Calculated properties

We ran r2SCAN on the (010) facet of orthorhombic KIrGe (potassium iridium germanide) [Cmcm, no. 63] and found that its vacuum work function is 1.72 eV.
When monoclinic YLaSe₂S [P2₁/m, no. 11] is calculated with HSE06, the calculated band gap is 2.10 eV.
We ran r2SCAN on monoclinic SnZnPb₃Ge₄O₁₄ [C2, no. 5] and found that its density ρ is 6.72 g/cc, its energy above the lowest-energy combination of other phases is 12 meV/atom and its E_coh is 4.67 eV/atom.
We ran r2SCAN on orthorhombic La-Co-Ni compound LaCoNi [Imma, no. 74] and found that its magnetic moment per atom is 0.00 μB per atom.
When the (101) facet of orthorhombic ScTcSi (scandium technetium silicide) [Pnma, no. 62] is calculated with PET-MAD, the MLIP molecular adsorption energy of N₂ (MLIP-relaxed structures) is -2.20 eV.
We ran r2SCAN on monoclinic Ca₂P₂S₆ [P2₁/c, no. 14] and found that its average volume per atom is 22.2 Å³ per atom.
We ran r²SCAN+rVV10 on 2H-TaTe2 [P63/mmc] and found that its average volume per atom is 27.6 Å³ per atom. Experiment gives TaTe2 (C2/m) a volume of 26.32 Å³/atom (diffraction).
We ran PBE on F–Si(NH)–NH–Si(O)–CN dimers and found that its E_strain + E_steric is 1.74 eV per dimer and its ionisation potential is 6.72 eV.
When tetragonal CdNd₄S₅F₄ [P4/nmm, no. 129] is calculated with r2SCAN, the E_f is -2.90 eV/atom.
We ran HSE06 with charge correction, with the valence edge from PBE+U shifted to HSE06 on the Ba center in 8-nm-thick Ga₁₈In₁₈N₃₆ and found that its trap energy ET − EV is 1.120 eV.
When farringtonite Mg3(PO4)2 [P21/c] is calculated with DD-r²SCANH, the calculated band gap is 9.79 eV.
We ran r2SCAN on rhombohedral Ba₁₁Te₃Se₆F₄ [R3̄m, no. 166] and found that its ion-clamped dielectric constant (r²SCAN) is 4.47.